Calculated properties

crystal & space group & system & method & result & measured \\
\hline
In2SiGeO7 & Cm & on the lattice of Y2SiGeO7 & r2SCAN & mean distance to the nearest neighbour 1.790 Å; mean distance from the In site to its 6 nearest neighbours 2.253 Å & - \\
La2ScAlO6 & P4/mmm & - & PBEsol & volume 11.8 Å³/atom & - \\
TiWO4 & I-4m2 & -2% biaxial strain in the (001) plane & PET-MAD-S 1.6 (machine-learned potential) & lowest optical phonon at the zone centre (negative if imaginary) -135.5 cm⁻¹ & - \\
CuPt-type GaSb0.5As0.5 & - & - & rSCAN & density of states within about 0.2 eV of the Fermi level 0.017 states/eV per atom & - \\
TaSi4C5 & Imm2 & - & PBEsol & density 5.330 g/cm³; mean distance to the nearest neighbour 1.901 Å; lattice constant a 3.108 Å; lattice constant b 15.96 Å; lattice constant c 4.439 Å; mean distance from the Ta site to its 4 nearest neighbours 2.090 Å & - \\
VTaO5 & Pm & - & GW (G0W0@PBEsol) & calculated smallest direct gap 2.694 eV & - \\
HfSi2N4 & I-42d & - & PBE & lowest optical phonon at the zone centre (negative if imaginary) 63.86 cm⁻¹; mean electronic relative permittivity 6.476; long-wavelength refractive index (mean over directions) 2.545; birefringence (extraordinary less ordinary index) -0.111 & - \\
hcp palladium & - & - & PBEsol & volume 14.6 Å³/atom & Pd (Fm-3m): volume = 14.75 Å³/atom (diffraction) \\